DFT results

dimolybdenum nitride (R-3m) | PET-OMat-S (machine-learned potential) | V/N 12.1 Å3/atom; vs lab value: Mo2N (I41/amd): volume = 11.76 Å³/atom (diffraction)
A15 triniobium germanide, +0.75% [110] uniaxial strain | r2SCAN meta-GGA | V/N 17.1 Å3/atom; vs lab value: unstrained Nb3Ge (Pm-3n): volume = 17.25 Å³/atom (diffraction)
PtNi3Ge2 (P4mm) | GGA-PBEsol | ρλ figure of merit for c-axis transport 36.32 10⁻¹⁶ Ω m²
wurtzite beryllium selenide (P6_3mc), (11-20) biaxial strain, ε∥ = +3%, ε⊥ = 0 | r2SCAN meta-GGA | calculated minimum direct band gap 4.301 eV; vs lab value: unstrained BeSe (zincblende, F-43m): smallest direct gap = 5.5 eV (direct gap at zone centre)